Q: What does MACE-MPA-0 (machine-learned potential) give for CuInOS (Pmm2)?
A: The lowest zone-centre optic mode frequency (negative when imaginary) is 42.38 cm-1.

Q: What does HSE06@PBE give for Sb2Se2Te (R-3m, No. 166) (uniaxial strain ∥ [1-100]: -1.5%)?
A: The calculated bandgap energy is 0.4 eV.

Q: What does MACE-MPA-0+D3(BJ) (machine-learned potential) give for Ti2GeO6 (C2, No. 5)?
A: The bulk modulus is 14 GPa.

Q: What does DFT (PBE) give for Co2Ni2Cu4Al7 (P3m1)?
A: The density of states N(E) averaged over approximately E_F ± 0.4 eV is 0.702 states/eV per atom, the spin polarization around the Fermi energy is -51.04 % and the maximum local spin moment is 1.500 μ_B.

Task: estimate the r2SCAN meta-GGA result for ordered MnGa0.6Al0.4 (C2/m, No. 12).
Answer: net spin moment 1.4 Bohr magnetons per atom

Task: estimate the AM05 result for ordered Hf0.5Zr0.5N (P-6m2, No. 187) (P-6m2 ordering, 50% unlike pairs) (remark: doubtful: the k-mesh, or the interpolation on it, may be too coarse).
Answer: density of states N(E) averaged over approximately E_F ± 0.4 eV 0.239 states/eV per atom

Task: estimate the DFT (PBEsol) result for AlGaAs2 (P-3m1) (remark: doubtful: it includes the strain energy of another functional's geometry).
Answer: E_form 0.1 eV/atom

Task: estimate the GFN1-xTB (tight binding) result for NbW3S7Se (P3m1, No. 156) (uniaxial strain ∥ [11-20]: -0.8%).
Answer: density of states N(E) averaged over approximately E_F ± 0.4 eV 0.252 states/eV per atom, ΔE vs. the undeformed cell 0.538 meV/atom and uniaxial tensile stress (negative in compression) -1.361 GPa

Q: What does rigid-ion Morse (force field) give for rock-salt strontium oxide (remark: without LO-TO splitting)?
A: The highest phonon wavenumber at q = 0 (without LO–TO splitting) is 298 cm-1.
In experiments on it, the highest zone-centre phonon is 224.2 cm⁻¹ (TO mode).

Task: estimate the vdW-DF2 result for Sr2HfRuO6 (C2/m, No. 12).
Answer: E_form -3.0 eV/atom

Q: What does DFT (PBE) give for Ce2Pt2CdPb (Cm, No. 8) (remark: doubtful: the average over energy may be far from the value at the Fermi level itself, and can even change the other way)?
A: The density of states N(E) averaged over approximately E_F ± 0.2 eV is 2.249 states/eV per atom and the spin polarization around the Fermi energy is 64.41 %.

Q: What does r2SCAN meta-GGA give for MoRuGe2 (P2_1, No. 4)?
A: The density of states N(E) averaged over approximately E_F ± 0.2 eV is 0.626 states/eV per atom.

Q: What does SevenNet-0 (machine-learned potential) give for CuGaTi2O6 (R3, No. 146)?
A: The lowest zone-centre optic mode frequency (negative when imaginary) is 80.25 cm-1.

Task: estimate the PET-OMat-S (machine-learned potential) result for PbZrO3 (Amm2) (-1% uniaxial strain along [010]).
Answer: V/N 15 Å³/atom
Experimentally, unstrained PbZrO3 (Amm2) has a volume of 14.36 Å³/atom (diffraction).

Task: estimate the DFT (PBEsol) result for B2 ScAg.
Answer: V/N 19 Å³/atom
In experiments on it, the volume is 19.86 Å³/atom (diffraction).

Task: estimate the DFT (PBEsol) result for BaMgTi2O6 (R3m, No. 160).
Answer: V/N 12 Å³/atom

Task: estimate the DFT (PBE) result for Mo3FeN4 (P2/m, No. 10) (uniaxial strain ∥ [010]: -3%).
Answer: net spin moment 0.4 Bohr magnetons per atom

Task: estimate the DFT (PBE) result for niobium phosphide (I4_1md, No. 109) (remark: without LO-TO splitting).
Answer: highest phonon wavenumber at q = 0 (without LO–TO splitting) 382 cm-1
Experiment gives it a highest zone-centre phonon of 391 cm⁻¹ (single crystal, Raman at room temperature).

Q: What does r2SCAN meta-GGA give for Ga2AlAs2Sb (P3m1, No. 156) (uniaxial strain ∥ [11-20]: +1.5%)?
A: The mean strain normal to the load axis is -0.337 %.

Q: What does PBE+D3(BJ) give for InB2As3 (P-6m2, No. 187)?
A: The V/N is 18 Å³/atom.

Task: estimate the MACE-MPA-0+D3(BJ) (machine-learned potential) result for Ga3AlO6 (R3) (-2.4% uniaxial strain along [1-100]).
Answer: V/N 9 Å³/atom

Q: What does PET-OMat-S (machine-learned potential) give for aragonite-type strontium carbonate?
A: The V/N is 14 Å³/atom.
In the lab, SrCO3 (Pnma) shows a volume of 12.95 Å³/atom (diffraction).

Task: estimate the r2SCAN+D3(BJ) result for Zn4SiGe3N8 (P1, No. 1) (uniaxial strain ∥ [010]: -2.4%).
Answer: hole effective mass m_h* harmonically averaged over directions 1.306 m_e, ΔE vs. the undeformed cell 4.081 meV/atom and uniaxial tensile stress (negative in compression) -4.659 GPa

Task: estimate the MACE-MPA-0 (machine-learned potential) result for InAl2Sb3 (Cm, No. 8).
Answer: total energy minus that of the Cm configuration in which 50% of pairs are unlike 8.185 meV/atom